Calculated properties

Crystal & Space group & System & measured & Method & Remark & Result \\
\hline
orthorhombic FePtAuNi & #47 & - & - & SevenNet-0 (machine-learned potential) & not the ground state & bulk modulus 183 GPa \\
orthorhombic TlAlPAs & #31 & - & - & PBE & - & cell volume per atom 25.8 Å³/atom \\
L12 Fe3Ni & - & - & - & EAM (force field) & - & cell volume per atom 11.6 Å³/atom \\
CuGaO2 & P4mm & - & - & rev-vdW-DF2 & - & electronic density of states near the Fermi level (within about 0.2 eV) 0.354 states/eV per atom \\
orthorhombic Nb2O5 & #59 & - & Nb2O5 (C2/c): volume = 11.91 Å³/atom (diffraction) & PBE & - & cell volume per atom 14.3 Å³/atom \\
SnGeTe2 & Pmn21 & at 2 GPa & - & rev-vdW-DF2 & - & theoretical energy gap 0.00 eV \\
HfZrSe4 & - & ultrathin sheet, +3% uniaxial strain along the shortest lattice vector & - & LDA & - & CBM depth below vacuum 5.34 eV \\
orthorhombic Li2HgGeO4 & #20 & under uniaxial strain of +1.5% in the [010] direction & - & PBEsol & - & cell parameter a 7.508 angstrom; b 8.386 angstrom; unit cell dimension c 6.430 angstrom; theoretical density 5.760 g/cc; mean nearest-neighbour distance 1.872 angstrom; minimum first-shell distance around Hg 2.204 angstrom \\
rhombohedral B2NP & #160 & -2% biaxial strain parallel to (0001) & - & PET-MAD-S 1.6 (machine-learned potential) & - & min. optical phonon freq. at Γ (imag. as negative) 305.7 cm^-1 \\
α-MoSi2 & - & +0.75% biaxial strain parallel to (110) & - & PBEsol+SOC & - & electronic density of states near the Fermi level (within about 0.2 eV) 0.093 states/eV per atom \\
tetragonal ScAg2 & #139 & lattice parameters set to ScCu2 values & - & PBEsol & - & electronic density of states near the Fermi level (within about 0.2 eV) 0.327 states/eV per atom; ⟨vF⟩ 5.635 10⁵ m/s \\
cubic GeSi7 & #215 & - & - & PW91 & - & min. optical phonon freq. at Γ (imag. as negative) 119.6 cm^-1 \\
ReW3Se4Te4 & P3m1 & - & - & LDA & - & magnetic moment 0.00 μ_B/atom \\
trigonal W3MoSe5Te3 & #156 & - & - & PBE0@PBE & doubtful: the step to a band edge, which was taken from another method's bands, may not hold here & theoretical Eg^dir 1.480 eV \\
Ga3AlN4 & Pmc21 & +3% uniaxial strain along [100] & - & PET-OMAD-S (machine-learned potential) & - & ΔE vs. the undeformed cell 8.232 meV/atom; σ_uniaxial (tensile > 0) 7.829 GPa \\
trigonal Zn2PCl & #156 & - & - & PET-OMat-S (machine-learned potential) & - & min. optical phonon freq. at Γ (imag. as negative) 37.19 cm^-1 \\